First-principles data

Calculations on CaF2-type Ga2Pt with GGA-PBEsol yield a cell parameter a of 5.920 Å, a density ρ of 10.71 g/cm3 and an average nearest-neighbor distance of 2.564 Å. When it is measured, a = 5.91 Å (C1 (fluorite or antifluorite type)).
With PET-MAD-S 1.6 (machine-learned potential), we obtain for zinc-blende InP [F-43m] (-1.2% uniaxial strain along [110]) a strain energy of 1.125 meV/atom and a uniaxial stress (+ tensile, − compressive) of -1.084 GPa.
Calculations on fluorite CdF2 [Fm-3m] (at 12 GPa) with PET-OMAD-S+D3(BJ) (machine-learned potential) yield an average κ_L at 300 K of 10.99 W/mK and an average lattice thermal conductivity of the isotopically pure crystal at 300 K of 11.09 W/mK. In the lab, CdF2 (Fm-3m) at ambient pressure shows a thermal conductivity of 4.4 W/(m K) (300 K, steady-state longitudinal heat flow).
Calculations on Al2AsSb [P-4m2, no. 115] (under biaxial strain of +2% in the (001) plane, other dimensions fixed) with PBEsol+SOC yield a strain energy of 8.420 meV/atom and a mean in-plane stress σ_∥ (positive = tensile) of 2.532 GPa.
Calculations on cubic tripotassium bismuthide with r²SCAN+D3(BJ) yield a theoretical E_g^dir of 0.892 eV.
Calculations on wurtzite GaN [P63mc] (-3% uniaxial strain along [0001], other dimensions held) with GW (G0W0@PBE) yield a theoretical E_g^dir of 3.315 eV. Experiment gives unstrained GaN (P63mc) a band gap of 3.4 eV (bulk).
Calculations on zinc-blende BP [F-43m] (at 10 GPa) with GGA-PBEsol yield a cell parameter a of 4.441 Å, a density ρ of 3.169 g/cm3, an average nearest-neighbor distance of 1.923 Å, a shortest B–neighbor distance in the first coordination shell of 1.923 Å, a distance from B to its farthest first-shell neighbor of 1.923 Å and a volumetric strain of -5.199 %. In the lab, BP (cubic, F-43m) at ambient pressure shows a density of 2.97 g/cm³. In the lab, BP (sphalerite, F-43m) at ambient pressure shows a = 4.538 Å (298 K, low-temperature form).
Calculations on zinc-blende ZnSe [F-43m, no. 216] with DFT-LDA yield a bulk modulus of 72 GPa. In experiments on ZnSe (F-43m), the bulk modulus is 62 GPa (zincblende, ultrasonic).